First-principles data

As measured, CaTe (Fm-3m) has an optical gap of 4.1 eV. B1 calcium monotelluride was studied in OFR2, where its calculated energy band gap equals 1.71 eV. Within DD-RSH-CAM, Ag2PdF3Br (Amm2, orthorhombic) is found to have a calculated energy band gap of 3.53 eV.